Within DFT-PBEsol, bismuth telluride in R-3c is found to have a volume of 37.3 Å³/atom. Experiment gives Bi2Te3 (R-3m) a volume of 33.87 Å³/atom (diffraction).
GaNb3N in Cmcm was studied in PET-MAD-S 1.6 (machine-learned potential), where its formation energy equals -0.80 eV/atom.
Mg2Ge in Pnma (-1.6% biaxial strain in the (001) plane) was studied in DFT (LDA), where its volume equals 19.1 Å³/atom.
Ti2LaCsO6 in P4/mmm was studied in DFT-r2SCAN, where its formation energy equals -3.25 eV/atom.
AlB2N2As in P3m1 was studied in OFR2 (remark: doubtful: it includes the strain energy of another functional's geometry), where its formation energy equals -0.47 eV/atom.
Li2C2N2SeS in P1 (P1 order with 67% unlike pairs) was studied in DFT (LDA) (remark: doubtful: it includes the strain energy of another functional's geometry), where its energy relative to the Pm order equals -0.427 meV/atom.
Within DFT-PBEsol, Hf3Ir in Pm-3n is found to have a formation energy of -0.46 eV/atom.
Within DFT-PBEsol, Ba4AsCl5 in Immm is found to have a calculated smallest direct gap of 1.472 eV.
vacancy-ordered double perovskite rubidium hexabromopalladate in Fm-3m was studied in rev-vdW-DF2, where its formation energy equals -1.25 eV/atom.
Gd2TcGa in P63cm was studied in PBE+U, where its volume equals 22.7 Å³/atom.
Within DFT-HSE06, Ni2Fe3 in P4/mmm (remark: doubtful: it relaxed to a cell whose proportions differ from the given one's by over 8%) is found to have a density of states within about 0.2 eV of the Fermi level of 0.276 states/eV per atom, a spin polarisation near the Fermi level of -17.70 % and a largest spin moment on one atom of 3.452 μB. As measured, Fe0.6Ni0.4 (alloy, Fm-3m) has an ordered moment of 2.44 μB (polycrystal, for Fe, 298 K, disordered, neutron scattering).
Sr2SOCl2 in C2 was studied in rev-vdW-DF2, where its lowest optical phonon at the zone centre (negative if imaginary) equals -79.85 cm⁻¹.
Within DFT (LDA), Cu2NiCoLa2Si4 in P4mm (+3% biaxial strain in the (110) plane) is found to have a volume of 16.2 Å³/atom.
Within DFT-PBEsol, ZnIr2Fe in R-3m (spins parallel) is found to have a magnetic moment of 0.70 μB/atom.
Within DFT-PBEsol, MoLa6O12 in R-3 (remark: without LO-TO splitting) is found to have a highest zone-center phonon of 710 cm-1.
BaAl2Fe2O7 in P63/m (at 4.5 GPa) was studied in DFT-HSE06, where its lattice constant a equals 5.023 Å, its lattice constant c equals 13.40 Å, its density equals 4.709 g/cm³, its mean distance to the nearest neighbour equals 1.874 Å and its mean distance from the Fe site to its 6 nearest neighbours equals 2.015 Å.
InGaSSe in P63mc was studied in MACE-MPA-0+D3(BJ) (machine-learned potential), where its elastic constant C44 equals 10.38 GPa and its Poisson's ratio (Hill average) equals 0.259.
Within PET-OMat-S (machine-learned potential), Ir3Re in P63/mmc is found to have a volume of 14.6 Å³/atom.
KCsS in Pnma (on the lattice of RbKS) was studied in DFT-r2SCAN (remark: doubtful), where its hole mass (harmonic mean over directions) equals 1.571 m_e.
Al2MoTi3 in Cmmm (-1.5% biaxial strain in the (100) plane) was studied in DFT-PBEsol, where its volume equals 15.3 Å³/atom.
Within HSEsol, TiZr2HfN4 in C2 is found to have a calculated band gap of 0.00 eV.
Within rev-vdW-DF2, SiTe in Cmc21 (-0.75% uniaxial strain along [001]) (remark: doubtful) is found to have a hole mass (harmonic mean over directions) of 0.426 m_e.
Within PBEsol+DMFT, MnCrHf2 in Fm-3m (-2% uniaxial strain along [111]) is found to have a largest lasting moment of a d shell in the paramagnet of 1.803 μB, a largest instantaneous moment of a d shell of 2.544 μB and a mass enhancement of the quasiparticles of 2.589.
Zr2N2Te in P-3m1 was studied in SCAN (remark: doubtful: it includes the strain energy of another functional's geometry), where its energy relative to the P63/mmc structure equals 6.01 meV/atom.
Within MACE-MPA-0 (machine-learned potential), ZrNb4C3 in P63/mmc (remark: without LO-TO splitting) is found to have a highest zone-center phonon of 628 cm-1.
V6CrMn in Cmmm (at 5 GPa) was studied in vdW-DF2, where its density of states within about 0.2 eV of the Fermi level equals 1.185 states/eV per atom.
Within GFN1-xTB (tight binding), W3SeS in Cmcm (remark: without LO-TO splitting) is found to have a highest zone-center phonon of 362 cm-1.
Within BEEF-vdW, NiLa in P63/mmc is found to have a volume of 24.0 Å³/atom.
Within DFT-r2SCAN, L10 FeNi (+1.12% shear strain between [100] and [001]) is found to have a magnetic moment of 1.77 μB/atom. Experiment gives unstrained Fe0.5Ni0.5 (alloy, Fm-3m) a saturation moment per atom of 1.65 μB (magnetisation).
Al2Pd5U in I4/mmm was studied in PBEsol+SOC, where its density of states within about 0.2 eV of the Fermi level equals 1.058 states/eV per atom, its largest spin moment on one atom equals 1.615 μB and its largest orbital moment on one atom, in size equals 2.897 μB.
Within DFT-PBEsol, Tl2Cu2CaBa2O8 in I4/mmm (+0.8% uniaxial strain along [100]) is found to have a density of states within about 0.4 eV of the Fermi level of 0.153 states/eV per atom, an energy relative to the unstrained cell of 0.278 meV/atom and a uniaxial stress, positive in tension of 1.016 GPa.
Mn2GeSe4 in I-42m (-2.4% uniaxial strain along [001]) was studied in DFT-r2SCAN (remark: doubtful: it relaxed to a cell whose proportions differ from the given one's by over 8%), where its magnetic moment equals 0.00 μB/atom.